hexagonal Co-Cu compound CoCu (P6₃/mmc, #194); GGA-PBEsol; polycrystalline longitudinal elastic wave velocity vl: 5.632 km/s; S-wave velocity of the polycrystalline material: 2.827 km/s; θD^el: 426.5 K
rhombohedral ordered Al₀.₂₅In₀.₇₅As₀.₂₅Sb₀.₇₅ (R3m, #160); GGA-PBEsol; polycrystalline longitudinal elastic wave velocity vl: 3.783 km/s; S-wave velocity of the polycrystalline material: 2.044 km/s; θD^el: 215.2 K
cubic copper silver bromide (Cu₃AgBr₄) (P4̄3m, #215); GFN1-xTB (tight binding); polycrystalline longitudinal elastic wave velocity vl: 3.480 km/s; S-wave velocity of the polycrystalline material: 1.355 km/s; θD^el: 154.2 K
zinc-blende cadmium(II) selenide (F4̄3m, #216); SevenNet-l3i5 (machine-learned potential); polycrystalline longitudinal elastic wave velocity vl: 3.443 km/s; S-wave velocity of the polycrystalline material: 1.609 km/s; θD^el: 173.7 K [experiment: CdSe (P63mc): longitudinal speed of sound = 3.86 km/s (300 K), transverse speed of sound = 1.59 km/s, Debye temperature = 181 K]
Al5In3P4As4 (P1); PET-OMAD-S+D3(BJ) (machine-learned potential); polycrystalline longitudinal elastic wave velocity vl: 5.336 km/s; S-wave velocity of the polycrystalline material: 2.822 km/s; θD^el: 331.5 K
zinc-blende InAs (F-43m); GGA-PBE (remark: doubtful); polycrystalline longitudinal elastic wave velocity vl: 3.719 km/s; S-wave velocity of the polycrystalline material: 1.878 km/s; θD^el: 202.6 K [experiment: longitudinal speed of sound = 4.28 km/s, transverse speed of sound = 2.35 km/s, Debye temperature = 247 K (zinc blende)]
trigonal indium gallium aluminum phosphide (InGa₂Al₃P₆) (P31m, #157); GFN1-xTB (tight binding); polycrystalline longitudinal elastic wave velocity vl: 6.060 km/s; S-wave velocity of the polycrystalline material: 3.327 km/s; θD^el: 391.7 K
MgO (Fm-3m); GGA-PBEsol; polycrystalline longitudinal elastic wave velocity vl: 9.496 km/s; S-wave velocity of the polycrystalline material: 5.994 km/s; θD^el: 927.6 K [experiment: longitudinal speed of sound = 9.7 km/s (rock salt, polycrystal), transverse speed of sound = 6.05 km/s (periclase, 298 K, isotropic aggregate (VRH)), Debye temperature = 950 K (from elastic constants, approximate value)]
tetragonal Co-Au compound CoAu (P4/mmm, #123); RPBE; polycrystalline longitudinal elastic wave velocity vl: 3.740 km/s; S-wave velocity of the polycrystalline material: 1.615 km/s; θD^el: 219.2 K
trigonal As₃In₆P₂Sb (P31m, #157); PET-OMAD-S+D3(BJ) (machine-learned potential); polycrystalline longitudinal elastic wave velocity vl: 4.074 km/s; S-wave velocity of the polycrystalline material: 2.108 km/s; θD^el: 233.4 K
cubic Cl₃CsHg; GGA-PBEsol (remark: doubtful); polycrystalline longitudinal elastic wave velocity vl: 3.175 km/s; S-wave velocity of the polycrystalline material: 1.537 km/s; θD^el: 166.6 K
triclinic indium aluminum gallium phosphide (In₈Al₃GaP₁₂) (P1, #1); PET-OMAD-S (machine-learned potential); polycrystalline longitudinal elastic wave velocity vl: 5.198 km/s; S-wave velocity of the polycrystalline material: 2.796 km/s; θD^el: 324.0 K
InGaAlAsSb2 (Cm); MACE-MPA-0 (machine-learned potential); polycrystalline longitudinal elastic wave velocity vl: 4.090 km/s; S-wave velocity of the polycrystalline material: 2.225 km/s; θD^el: 238.7 K
cubic zinc(II) sulfide; PBEsol+D3(BJ); polycrystalline longitudinal elastic wave velocity vl: 5.253 km/s; S-wave velocity of the polycrystalline material: 2.402 km/s; θD^el: 304.2 K [experiment: longitudinal speed of sound = 5.398 km/s (295 K, Voigt-Reuss-Hill average of measured elastic constants), transverse speed of sound = 2.78 km/s (from the shear modulus and density), Debye temperature = 315 K (cubic, 300 K)]
cubic SrSnO3 (Pm-3m); GGA-PBEsol; polycrystalline longitudinal elastic wave velocity vl: 6.701 km/s; S-wave velocity of the polycrystalline material: 3.874 km/s; θD^el: 538.7 K
In3GaSb4 (P-43m); PET-OMat-S (machine-learned potential); polycrystalline longitudinal elastic wave velocity vl: 3.392 km/s; S-wave velocity of the polycrystalline material: 1.867 km/s; θD^el: 189.6 K
trigonal Ge₅Si₆Sn (P31m, #157); GGA-PBE; polycrystalline longitudinal elastic wave velocity vl: 5.966 km/s; S-wave velocity of the polycrystalline material: 3.648 km/s; θD^el: 421.6 K
cubic ordered SrTe₀.₇₅S₀.₂₅ (Pm3̄m, #221); GGA-PBEsol; polycrystalline longitudinal elastic wave velocity vl: 3.874 km/s; S-wave velocity of the polycrystalline material: 2.259 km/s; θD^el: 230.5 K
cubic Al₄N₃P (P4̄3m, #215); PET-OMat-S (machine-learned potential); polycrystalline longitudinal elastic wave velocity vl: 9.525 km/s; S-wave velocity of the polycrystalline material: 5.324 km/s; θD^el: 753.3 K
monoclinic As₃Ga₃In₂N₂ (C2, #5); PET-MAD-S 1.6 (machine-learned potential); polycrystalline longitudinal elastic wave velocity vl: 5.031 km/s; S-wave velocity of the polycrystalline material: 2.824 km/s; θD^el: 348.6 K
monoclinic ordered Al₀.₇₅Ga₀.₂₅P₀.₁₂₅As₀.₈₇₅ (Cm, #8); MACE-MPA-0 (machine-learned potential); polycrystalline longitudinal elastic wave velocity vl: 5.790 km/s; S-wave velocity of the polycrystalline material: 3.054 km/s; θD^el: 356.9 K
Sn2SiGe3 (Cmc21); GFN1-xTB (tight binding); polycrystalline longitudinal elastic wave velocity vl: 4.564 km/s; S-wave velocity of the polycrystalline material: 2.296 km/s; θD^el: 258.2 K
orthorhombic ordered In₀.₅Ga₀.₅P₀.₂₅As₀.₅Sb₀.₂₅ (Pmm2, #25); MACE-MPA-0 (machine-learned potential); polycrystalline longitudinal elastic wave velocity vl: 4.141 km/s; S-wave velocity of the polycrystalline material: 2.236 km/s; θD^el: 246.7 K
3C-aluminium nitride; GGA-PBEsol; polycrystalline longitudinal elastic wave velocity vl: 10.55 km/s; S-wave velocity of the polycrystalline material: 6.035 km/s; θD^el: 910.0 K [experiment: AlN (P63mc): longitudinal speed of sound = 10.4 km/s; AlN (hexagonal, P63mc): Debye temperature = 950 K (from elastic constants, from polycrystalline elastic constants); AlN (wurtzite, P63mc): transverse speed of sound = 6333 m/s]
triclinic ordered Mg₀.₂₅Cd₀.₅Zn₀.₂₅Te₀.₅Se₀.₅ (P1, #1); GGA-PBEsol; polycrystalline longitudinal elastic wave velocity vl: 3.638 km/s; S-wave velocity of the polycrystalline material: 1.772 km/s; θD^el: 192.9 K
monoclinic AlAs₃Ga₅N₂P (Pm, #6); PET-MAD-S 1.6 (machine-learned potential); polycrystalline longitudinal elastic wave velocity vl: 5.626 km/s; S-wave velocity of the polycrystalline material: 3.210 km/s; θD^el: 404.3 K
In6Ga6AsP2Sb9 (P1); PET-MAD-S 1.6+D3(BJ) (machine-learned potential); polycrystalline longitudinal elastic wave velocity vl: 3.967 km/s; S-wave velocity of the polycrystalline material: 2.211 km/s; θD^el: 238.0 K
cubic ordered ZnSe₀.₂₅S₀.₇₅ (P4̄3m, #215); MACE-MPA-0 (machine-learned potential); polycrystalline longitudinal elastic wave velocity vl: 4.980 km/s; S-wave velocity of the polycrystalline material: 2.628 km/s; θD^el: 316.7 K
cubic indium(III) nitride; PBEsol+D3(BJ); polycrystalline longitudinal elastic wave velocity vl: 5.495 km/s; S-wave velocity of the polycrystalline material: 2.708 km/s; θD^el: 365.8 K [experiment: InN (P63mc): Debye temperature = 660 K (298 K)]
CuAgAl2S4 (I-4); GGA-PBE; polycrystalline longitudinal elastic wave velocity vl: 5.448 km/s; S-wave velocity of the polycrystalline material: 2.736 km/s; θD^el: 335.7 K
diamond cubic elemental silicon (Fd3̄m, #227); PET-OMAD-S (machine-learned potential); polycrystalline longitudinal elastic wave velocity vl: 8.174 km/s; S-wave velocity of the polycrystalline material: 4.668 km/s; θD^el: 568.4 K [experiment: longitudinal speed of sound = 9101 m/s, transverse speed of sound = 5.41 km/s, Debye temperature = 625 K (diamond type)]
CoCu3 (Pm-3m); GGA-PBE; polycrystalline longitudinal elastic wave velocity vl: 4.942 km/s; S-wave velocity of the polycrystalline material: 2.392 km/s; θD^el: 352.0 K